Computed values

Q: What does GGA-PBE give for Cu5Co3 [P-6m2] (at 8 GPa)?
A: The volume is 12.0 Å³/atom.

Q: What does GW (G0W0 from PBE) give for Al2O3 (aluminum(III) oxide) [R3m]?
A: The calculated band gap is 6.32 eV.
Measurements on Al2O3 (hR10, R-3c) find a band gap of 8.7 eV (ceramic, >99% purity).

Task: estimate the MACE-MPA-0+D3(BJ) (machine-learned potential) result for a sheet of Sn2CO2 (+3% biaxial strain in its plane).
Answer: lowest optical phonon at the zone centre (negative if imaginary) 99.65 cm⁻¹

Task: estimate the GGA-PBE result for CoRuGeSi [P21] (remark: doubtful).
Answer: density of states within about 0.2 eV of the Fermi level 0.363 states/eV per atom

Task: estimate the GGA-PBE result for PbZn2S2Se [P3m1].
Answer: volume 25.2 Å³/atom

Q: What does GW (G0W0 from PBE) give for rock-salt silver monochloride (-2% biaxial strain in the (111) plane)?
A: The calculated band gap is 2.34 eV.
In the lab, unstrained AgCl (Fm-3m) shows a band gap of 3.29 eV (indirect).

Q: What does GGA-PBE give for ScInGa2O6 [R3] (remark: doubtful: it includes the strain energy of another functional's geometry)?
A: The formation energy is -2.13 eV/atom.

Q: What does PET-OMAD-S (machine-learned potential) give for Zr3Ta2Nb2N7 [R3m]?
A: The elastic constant C44 is 191.3 GPa, the Poisson's ratio (Hill average) is 0.292, the longitudinal speed of sound in a polycrystal is 6.658 km/s, the transverse speed of sound in a polycrystal is 3.606 km/s and the elastic Debye temperature is 538.5 K.

Task: estimate the PET-MAD-S 1.6 (machine-learned potential) result for E-phase TiNiSi (at 9 GPa).
Answer: volume 12.4 Å³/atom
Measurements on TiNiSi (Pnma) at ambient pressure find a volume of 13.19 Å³/atom (diffraction).

Q: What does DFT-LDA give for FeB-type titanium monosilicide [Pnma] (+2% uniaxial strain along [010])?
A: The longest distance from Si to its first shell of neighbours is 2.706 Å and the mean transverse strain is -0.564 %.

Task: estimate the PET-OMat-S (machine-learned potential) result for In3PAs2 [P3m1] (+2% uniaxial strain along [0001], other dimensions held) (remark: without LO-TO splitting).
Answer: highest zone-center phonon frequency 280 cm-1

Task: estimate the PET-OMAD-S (machine-learned potential) result for TaWMoAs3 [P3m1].
Answer: lowest optical phonon at the zone centre (negative if imaginary) 104.8 cm⁻¹

Q: What does GGA-PBEsol give for GaAl5P3As3 [P3m1]?
A: The formation energy is -0.47 eV/atom.

Q: What does GGA-PBE give for WSiC2 [P3m1]?
A: The density is 8.362 g/cm³, the mean distance to the nearest neighbour is 1.947 Å, the lattice constant a is 3.116 Å, the lattice constant c is 11.14 Å and the mean distance from the W site to its 4 nearest neighbours is 2.050 Å.

Task: estimate the DFT-LDA result for a sheet of WSSe (+1.6% biaxial strain in its plane).
Answer: lowest optical phonon at the zone centre (negative if imaginary) 203.2 cm⁻¹

Task: estimate the r²SCAN result for C40 NbSi2 [P6422] (+1.5% uniaxial strain along [1-100]).
Answer: density of states within about 0.2 eV of the Fermi level 0.355 states/eV per atom

Task: estimate the GGA-PBE result for WC-type niobium(III) nitride [P-6m2].
Answer: formation energy -1.17 eV/atom
In the lab, NbN (phase not stated) shows a formation enthalpy of -235.1 kJ/mol (298 K).

Q: What does GGA-PBE give for CoPtAl2 [P4/mmm]?
A: The volume is 13.3 Å³/atom.

Q: What does GGA-PBEsol give for Ni2InBi [P4mm] (at 12 GPa)?
A: The change in volume is -8.786 %.

Task: estimate the rev-vdW-DF2 result for B2NAs [P-6m2] (remark: doubtful).
Answer: lattice constant c 6.713 Å

Q: What does HSE06@PBE give for 2H-SnS2 [P-3m1] (-1.6% biaxial strain in the (0001) plane)?
A: The calculated band gap is 2.15 eV.
In experiments on unstrained SnS2 (2H polytype, hexagonal layered, P-3m1), the band gap is 2.48 eV (single crystal, 0 K, FTIR optical absorption).

Q: What does PET-OMat-S+D3(BJ) (machine-learned potential) give for a sheet of GaTe (remark: without LO-TO splitting)?
A: The highest zone-center phonon frequency is 280 cm-1.

Q: What does GGA-PBEsol give for Mn2FeSSe2 [P3m1]?
A: The volume is 15.7 Å³/atom.

Q: What does SevenNet-l3i5 (machine-learned potential) give for InGa2AlO6 [Cm] (+1% uniaxial strain along [010])?
A: The volume is 11.5 Å³/atom.